DFT results

NaB6C (Amm2) ((001) biaxial strain, ε = +1%) was studied in MACE-MPA-0 (machine-learned potential), where its volume per atom equals 8.2 Å³ per atom.
Measurements on C14H4S12 (P21) find a volume of 16.21 Å³/atom (210 K, diffraction). Within PET-MAD-S 1.6+D3(BJ) (machine-learned potential), C14H4S12 (P2_1) is found to have a volume per atom of 15.7 Å³ per atom.
the Pd-Pb compound Pd7Pb (Fm-3m) (P = 8 GPa) was studied in EAM (force field), where its volume per atom equals 15.6 Å³ per atom.
Within PBEsol, Cu2Ni2TeO6 (C2/m) is found to have a volume per atom of 11.0 Å³ per atom.
the Nb-V-Pt compound Nb2V2Pt (Cm) was studied in PET-MAD-S 1.6 (machine-learned potential), where its volume per atom equals 15.6 Å³ per atom.
Within r2SCAN+D3(BJ), C10H6Br2AgI4N2 (P-1) is found to have a volume per atom of 18.3 Å³ per atom.
Within MACE-MPA-0 (machine-learned potential), MgInGaTe4 (magnesium indium gallium telluride) (I-4) is found to have a volume per atom of 34.9 Å³ per atom.
When VTe2 (C2/m) is measured, the volume is 24.47 Å³/atom (diffraction). 1T-VTe2 (P-3m1) (spins alternating (10-11) planes) was studied in rev-vdW-DF2, where its volume per atom equals 24.7 Å³ per atom.